With r2SCAN with HSE06 band edges, we obtain for the point defect Ni_Si in 21R-CSi (Wyckoff site 3a, x = 0, y = 0, z = 0.24) a luminescence band width at 300 K for capture of a hole by the defect with charge -1 of 0.36 eV.
Calculations on BLa2Rh6(111) surface (Fm-3m) (LaRh3-terminated, with B beneath) with r2SCAN yield a directionally averaged tensile surface stress of 2.5 N/m.
Calculations on the point defect P_S in AgS2Sc (P-3m1) with r2SCAN with HSE06 band edges yield a (0/1-) charge transition level above the VBM of 0.50 eV and a (0/1-) charge transition level below the CBM of 1.44 eV.
Calculations on the point defect V_K in AuKS5 (Ibam) (4d position, fractional coordinates 0.5, 0, 0) with r2SCAN with HSE06 band edges (remark: further charges may be stable) yield an unpaired-electron count n_unp at a net charge of 0 of 1 and an unpaired-electron count n_unp at a net charge of -1 of 0.00.
With r2SCAN+rVV10, we obtain for the (111) surface of CsCdAuS2 (Cmme) (ending in half a plane of Au over Cs, from the bulk band edges) an electron affinity of 1.81 eV.
With r2SCAN with HSE06 band edges, we obtain for the point defect V_Mo in Al2MoO6 (P4_2/mnm) (Δμ at the growth limit of lowest defect ΔHf) a charge-state +1 formation energy (EF at the VB maximum) of 8.92 eV, a charge-state -1 formation energy (EF at the VB maximum) of 11.63 eV, a charge-state -2 formation energy (EF at the VB maximum) of 13.48 eV, a charge-state -3 formation energy (EF at the VB maximum) of 15.72 eV, a charge-state -4 formation energy (EF at the VB maximum) of 18.23 eV and a charge-state -5 formation energy (EF at the VB maximum) of 20.57 eV.
Calculations on the (10-1) surface of KSb2Se4 (P-1) (ending in K over Se) with r2SCAN+rVV10 yield a displacement of surface potassium atoms away from the middle of the slab of -0.28 Å.
With r2SCAN+rVV10, we obtain for 8H polytype of CdI2 (P3m1) a cell volume per atom of 35.9 Å³ per atom. In the lab, CdI2 (R-3m) shows a volume of 35.47 Å³/atom (diffraction).